First-principles data

We ran PBEsol on Ba₆Re₂N₆O in #148 and found that its a-axis lattice constant is 8.050 angstrom, its lattice constant c is 17.09 angstrom, its crystallographic density Dx is 6.732 g cm⁻³ and its average nearest-neighbor distance is 2.220 angstrom. When CaPdPO₆ in #149 is calculated with r2SCAN, the a-axis lattice constant is 4.878 angstrom, the lattice constant c is 4.981 angstrom, the crystallographic density Dx is 4.425 g cm⁻³, the average nearest-neighbor distance is 1.803 angstrom, the minimum first-shell coordination distance d_min of P is 1.700 angstrom and the distance from phosphorus to the furthest atom in its first coordination sphere is 1.700 angstrom. We ran r2SCAN on CsCl-type TiPd (external pressure of 5 GPa) and found that its a-axis lattice constant is 3.128 angstrom, its crystallographic density Dx is 8.371 g cm⁻³, its average nearest-neighbor distance is 2.709 angstrom, its minimum first-shell coordination distance d_min of Ti is 2.709 angstrom, its distance from titanium to the furthest atom in its first coordination sphere is 2.709 angstrom and its change in cell volume is -2.771 %. In experiments on TiPd (Pm-3m) at ambient pressure, a = 3.18 Å (diffraction). When YCuO₃ in #167 (+0.8% equibiaxial strain in (0001)) is calculated with r2SCAN, the a-axis lattice constant is 5.460 angstrom, the lattice constant c is 12.43 angstrom, the crystallographic density Dx is 6.221 g cm⁻³, the average nearest-neighbor distance is 2.007 angstrom, the minimum first-shell coordination distance d_min of O is 1.946 angstrom and the distance from oxygen to the furthest atom in its first coordination sphere is 1.946 angstrom. We ran r2SCAN on Cd₅Mg₂Te₇ in #160 ([0001] axis strained uniaxially by -1.6%) and found that its a-axis lattice constant is 4.642 angstrom, its lattice constant c is 77.80 angstrom, its crystallographic density Dx is 5.159 g cm⁻³, its average nearest-neighbor distance is 2.810 angstrom, its minimum first-shell coordination distance d_min of Cd is 2.824 angstrom and its distance from cadmium to the furthest atom in its first coordination sphere is 2.835 angstrom. When Y₆AsP₄Bi in #12 is calculated with r2SCAN, the a-axis lattice constant is 7.129 angstrom, the b is 12.34 angstrom, the lattice constant c is 7.119 angstrom, the crystallographic density Dx is 5.302 g cm⁻³, the average nearest-neighbor distance is 2.828 angstrom and the lattice angle β of the conventional cell is 109.8 °. When Pt₃Ni₅Ge₃Si₅ in #8 (external pressure of 3 GPa) is calculated with r2SCAN, the a-axis lattice constant is 10.65 angstrom, the b is 6.909 angstrom, the lattice constant c is 7.887 angstrom, the crystallographic density Dx is 9.552 g cm⁻³, the average nearest-neighbor distance is 2.327 angstrom and the minimum first-shell coordination distance d_min of Pt is 2.380 angstrom. When LuSe₅ in #63 (-1.5% equibiaxial strain in (010)) is calculated with r2SCAN+D3(BJ), the a-axis lattice constant is 3.801 angstrom, the b is 14.95 angstrom, the lattice constant c is 11.01 angstrom, the crystallographic density Dx is 6.048 g cm⁻³, the average nearest-neighbor distance is 2.595 angstrom and the minimum first-shell coordination distance d_min of Se is 2.409 angstrom.